Simulation summary

Q: What does r2SCAN+D3(BJ)-ATM give for Li3Al2GaS6 (C2)?
A: The calculated energy band gap is 2.46 eV.

Q: What does optB88-vdW give for a (11-20)-oriented surface of SnSiGe2 (R3m, #160) (H-passivated thin film, t = 4.1 Å)?
A: The calculated energy band gap is 1.98 eV.

Task: estimate the DFT (LDA) result for a (100)-oriented surface of GeSi2 (Imm2, #44) (H-passivated thin film, t = 7.8 Å).
Answer: calculated energy band gap 1.10 eV

Task: estimate the hybrid DFT (HSE06) result for a (11-20)-oriented surface of hexagonal-diamond Ge (P63/mmc, #194) (H-passivated thin film, t = 6.0 Å).
Answer: calculated energy band gap 2.66 eV

Q: What does HSE06@PBE give for Si2GeN4 (I-42d, #122)?
A: The calculated energy band gap is 4.60 eV.

Task: estimate the r2SCAN+rVV10 result for MnB2 (manganese boride) (P6/mmm, #191) (remark: not the ground state).
Answer: calculated energy band gap 0.00 eV
As measured, MnB2 (P6/mmm) has a band gap of 0 eV (a metal, no gap).

Task: estimate the DFT (PBEsol) result for a (001)-oriented surface of rocksalt LuBi (Fm-3m, #225) (18.4 Å thick film).
Answer: calculated energy band gap 0.00 eV
In experiments on bulk LuBi (Fm-3m), the band gap is 0 eV (metallic, no gap).

Q: What does HSE06@PBE give for a sheet of Sn4S5Se3 (P3m1) (2 layers)?
A: The calculated energy band gap is 1.56 eV.
In experiments on bulk SnS1.25Se0.75 (alloy, P-3m1), the optical gap is 1.71 eV (300 K, piezoreflectance).

Task: estimate the HSE06@PBE result for a (10-10)-oriented surface of cinnabar-type HgTe (15.1 Å thick film).
Answer: calculated energy band gap 1.38 eV
Experimentally, bulk HgTe (F-43m) has a band gap of 0.0 eV (300 K).

Q: What does HSE06@PBE give for Li2HCl (R-3m, #166)?
A: The calculated energy band gap is 5.12 eV.

Q: What does DFT (PBE) give for a 2D sheet of 3R-WS2 (R3m, #160) (2 layers thick)?
A: The calculated energy band gap is 1.38 eV.
When WS2 (R3m) is measured, the optical gap is 2.0 eV (nanostructure, 1 layer, 295 K, photoluminescence).

Q: What does HSE06@PBE give for BiSbSTe2 (R3m)?
A: The calculated energy band gap is 0.20 eV.